First-principles data

When Sn₃N₄ in I4̄3d, #220 is calculated with SevenNet-l3i5 (machine-learned potential), the volume is 15.7 Å³ per atom.
We ran GFN1-xTB (tight binding) on Ti3VC2N2 in R3m (-3% biaxial strain in the (0001) plane) and found that its volume is 8.7 Å³ per atom.
When PtRuZrSi₂ in I4̄m2, #119 is calculated with PBE, the volume is 15.8 Å³ per atom.
We ran MACE-MPA-0 (machine-learned potential) on SmGd in P63/mmc and found that its volume is 33.1 Å³ per atom.
When Ru₃Mo₃P₂ in Pm, #6 is calculated with PBEsol, the volume is 14.0 Å³ per atom.
When 4H-Ge in P63/mmc is calculated with LAK, the volume is 24.3 Å³ per atom. Measurements on Ge (Fd-3m) find a volume of 22.64 Å³/atom (298 K, diffraction).
We ran LDA on InGaO₃ in P6₃/mmc, #194 and found that its volume is 11.4 Å³ per atom. Measurements on it find a volume of 11.42 Å³/atom (diffraction).
When Sn₃ScGe₄ in Pm3̄m, #221 is calculated with LDA, the volume is 22.6 Å³ per atom.